r2SCAN meta-GGA run on Ni7Fe2 (P-62m, #189) finished: net spin moment = 1.2 Bohr magnetons per atom
GGA-PBEsol run on TaMn2S4 (C2/m, #12) finished: net spin moment = 0.7 Bohr magnetons per atom
GGA-PBEsol run on Au2RuFeO8 (I-4, #82) finished: net spin moment = 0.1 Bohr magnetons per atom
r2SCAN meta-GGA run on CoCu4In (F-43m), -0.8% biaxial strain in the (001) plane (remark: doubtful: the cells may be in different spin or electronic states, so their differences needn't come from the stated change) finished: net spin moment = 0.3 Bohr magnetons per atom
HSE03 run on Ga6Mn5 (Immm, #71) finished: net spin moment = 1.5 Bohr magnetons per atom
PBEsol+SOC run on VRb2Br5 (I4mm, #107), uniaxial strain ∥ [001]: -1.6% finished: net spin moment = 0.3 Bohr magnetons per atom
HSE06 hybrid DFT run on Ga6Ni5Mn (Immm, #71), +2% biaxial (001) strain at constant perpendicular cell length (remark: not the ground state; doubtful: it relaxed to a cell whose proportions differ from the given one's by over 8%) finished: net spin moment = 0.4 Bohr magnetons per atom
PBE+U run on RuEuC2 (Cmcm, #63) finished: net spin moment = 1.7 Bohr magnetons per atom
MS-B86bl run on MnPt6In (P4/mmm) finished: net spin moment = 0.5 Bohr magnetons per atom
r2SCAN+rVV10 run on CoCu2Cl4 (I-42m, #121) finished: net spin moment = 0.4 Bohr magnetons per atom
HSE06 hybrid DFT run on alpha-MoNiO4 (C2/m, #12), +2.4% biaxial (001) strain at constant perpendicular cell length finished: net spin moment = 0.3 Bohr magnetons per atom
r2SCAN meta-GGA run on Ni2CoTi (P4/mmm, #123), keeping the TiNi2Pd lattice finished: net spin moment = 0.2 Bohr magnetons per atom
r2SCAN meta-GGA run on CoPb2TeO6 (R-3, #148), uniaxial strain ∥ [0001]: +3.6% finished: net spin moment = 0.3 Bohr magnetons per atom
OFR2 run on Cu4Ti3 (I4/mmm, #139), -2.4% isotropic strain within the (001) plane finished: net spin moment = 0.1 Bohr magnetons per atom
r2SCAN meta-GGA run on FePt5 (Cmmm), spins alternating (001) planes finished: net spin moment = 0.0 Bohr magnetons per atom
DFT-LDA run on Pd6MnCr (P4/mmm, #123) finished: net spin moment = 0.8 Bohr magnetons per atom
optPBE-vdW run on Ni5CoFe (R3m, #160) finished: net spin moment = 1.0 Bohr magnetons per atom
LAK run on Co5Ti (F-43m, #216) (remark: doubtful) finished: net spin moment = 1.4 Bohr magnetons per atom
GGA-PBEsol run on SmKO2 (R-3m, #166), uniaxial strain ∥ [11-20]: +0.75% finished: net spin moment = 1.2 Bohr magnetons per atom
TM run on InFe2Zr2 (P4/mbm, #127) finished: net spin moment = 0.6 Bohr magnetons per atom
rev-vdW-DF2 run on Zn2SbMn3O8 (R-3m, #166) (remark: not the ground state) finished: net spin moment = 1.0 Bohr magnetons per atom
r2SCAN meta-GGA run on VW3O8 (Immm), -2.4% uniaxial strain along [001] finished: net spin moment = 0.1 Bohr magnetons per atom
AM05 run on CuSO4 (I-4, #82), keeping the AgSO4 lattice (remark: doubtful: the cells may be in different spin or electronic states, so their differences needn't come from the stated change) finished: net spin moment = 0.2 Bohr magnetons per atom
GGA-PBEsol run on ordered CoRuGe0.5Si0.5 (P4mm, #99) finished: net spin moment = 0.4 Bohr magnetons per atom
GGA-PBEsol run on V2NiMnO7 (C2, #5) (remark: not the ground state) finished: net spin moment = 0.6 Bohr magnetons per atom
PBEsol+SOC run on awaruite (FeNi3) finished: net spin moment = 1.2 Bohr magnetons per atom; vs observed: saturation moment per atom = 1.183 μB (magnetic induction)
GGA-PBEsol run on cubic perovskite NiTlF3 finished: net spin moment = 0.0 Bohr magnetons per atom; vs observed: NiTlF3 (6H, P63/mmc): saturation moment per atom = 0.084 μB (77 K)
optB88-vdW run on HfZrVSe6 (R3) finished: net spin moment = 0.1 Bohr magnetons per atom
r2SCAN meta-GGA run on CoIr2Zr4 (R-3m, #166) finished: net spin moment = 0.2 Bohr magnetons per atom
r2SCAN+rVV10 run on ReCl6 (P-31m) finished: net spin moment = 0.1 Bohr magnetons per atom
vdW-DF-cx run on In3MnSr (Pm-3m, #221) finished: net spin moment = 0.0 Bohr magnetons per atom
LDA+U run on Fe3GeO4 (I-42m) (remark: not the ground state) finished: net spin moment = 1.5 Bohr magnetons per atom